How well do first-principles methods describe CaC5H2O4N2·H2O (P21/c)?

Volume. Calculations give 9.51 Å³/atom with r2SCAN+rVV10 and 9.77 Å³/atom with r²SCAN. Measurements give 9.88 Å³/atom (295 K, diffraction).